Computed values

ordered InSe0.5S0.5, 2D sheet
functional: PBEsol
remark: doubtful
electron affinity: 4.4 eV

SiO2 [Cc], (010) surface, 4.4 Å film
functional: HSE06@PBE
electron affinity: 2.4 eV
expt.: SiO2 (amorphous): electron affinity 0.9 eV (298 K)

orthorhombic SnSrO3 [Pnma, no. 62], (001) surface, 8.7 Å thick layer
functional: PBEsol+D3(BJ)
electron affinity: 4.8 eV

CdHgS2 [R3m], (11-20) surface, 6.3 Å film
functional: PBEsol
electron affinity: 4.6 eV

GeBiSbTe4, sheet
functional: PBE
remark: doubtful
electron affinity: 4.9 eV

B4N3P [Cm, no. 8], (010) surface, 6.8 Å thick layer
functional: PBE
electron affinity: 3.5 eV

VNa3O4 [I-42m, no. 121], (100) surface, 12.5 Å thick layer
functional: LDA
electron affinity: 3.3 eV

ordered Sn0.5Ge0.25Si0.25 [R3m, no. 160], (11-20) surface, 4.3 Å film with H-terminated surfaces
functional: r2SCAN
electron affinity: 3.0 eV

ZnSe, (110) surface, 7.9 Å thick layer
functional: PBE
electron affinity: 3.5 eV
expt.: electron affinity 4.12 eV ((110) face, photoemission ionisation energy minus band gap)

NaI [Fm-3m], (110) surface, 9.0 Å film
functional: PBE
electron affinity: 2.4 eV
expt.: NaI (Fm-3m): electron affinity 1.5 eV

AlGa4P2As3 [R3m, no. 160], (11-20) surface, 3.9 Å thick layer
functional: LDA
electron affinity: 4.0 eV

SnO2 [P3_121, no. 152], (0001) surface, 10.6 Å thick layer
functional: PBE
electron affinity: 5.7 eV
expt.: SnO2 (P42/mnm): electron affinity 4.8 eV

TlBiSeTe [R3m], (11-20) surface, 6.5 Å film
functional: PBEsol
electron affinity: 4.2 eV

Si2N2O, thin film exposing the (110) face, ca. 14 Å thick, outermost nitrogen exchanged for phosphorus
functional: revPBE+D3
electron affinity: 3.8 eV

rutile MgF2 [P42/mnm], (001) surface, 7.7 Å film
functional: PBE
electron affinity: 1.9 eV

Sn2TiS6, 2D sheet
functional: rev-vdW-DF2
electron affinity: 6.0 eV